formula & symmetry & system & method & remark & result & expt. \\
\hline
Ta6ZrC7 & R-3m & +1.5% biaxial strain in the (0001) plane & LDA & - & mean density of states in a window of roughly ±0.4 eV centred on EF 0.299 states/eV per atom & - \\
ScBN2 & C2/m & - & rVV10 & - & mean density of states in a window of roughly ±0.2 eV centred on EF 0.127 states/eV per atom & - \\
Al3B5As8 & Pm & at 3 GPa & PBE+D3(BJ) & - & a 6.104 Å; lattice parameter b 3.253 Å; c 12.65 Å; density 4.882 g cm⁻³; average nearest-neighbor distance ⟨dNN⟩ 2.060 Å; shortest As–X distance (X in the first shell) 1.996 Å & - \\
Sn3Th5 & P63/mcm & - & r²SCAN & doubtful & mean density of states in a window of roughly ±0.4 eV centred on EF 0.765 states/eV per atom & - \\
Sn3Ge2SiN8 & Pm & +0.75% uniaxial strain along [100] & PBE & - & d_max from N to its first coordination shell 2.056 Å; average Poisson strain -0.198 % & - \\
low-temperature 4H-strontium manganite & - & - & PBEsol & not the ground state & largest on-site spin moment 2.652 Bohr magnetons; relative energy E_rel (reference: P63/mmc structure) -5.29 meV atom⁻¹ & ordered moment 2.27 μB (for Mn, at a low temperature, by neutron diffraction, on a powder) \\
AlSc2N3 & Immm & - & WC & - & directionally averaged hole effective mass (harmonic mean) 0.394 m_0 & - \\
HfTiSr2O6 & P4/mmm & - & TPSS & - & atomic volume 13.1 Å3/atom & - \\
germanium telluride & P63/mmc & - & r²SCAN+rVV10 & - & computed band gap Eg 0.00 eV & GeTe (amorphous): optical gap 0.7 eV (amorphous) \\
body-centered cubic strontium & - & - & PET-OMAD-S (machine-learned potential) & - & K0 12 GPa & Sr (Fm-3m): bulk modulus 12 GPa \\
Cu3Co3Mg2C2 & P-4m2 & - & PET-OMat-S (machine-learned potential) & - & atomic volume 11.4 Å3/atom & - \\
GaInSe2 & P3m1 & - & HSE06@PBE & - & computed band gap Eg 0.97 eV & - \\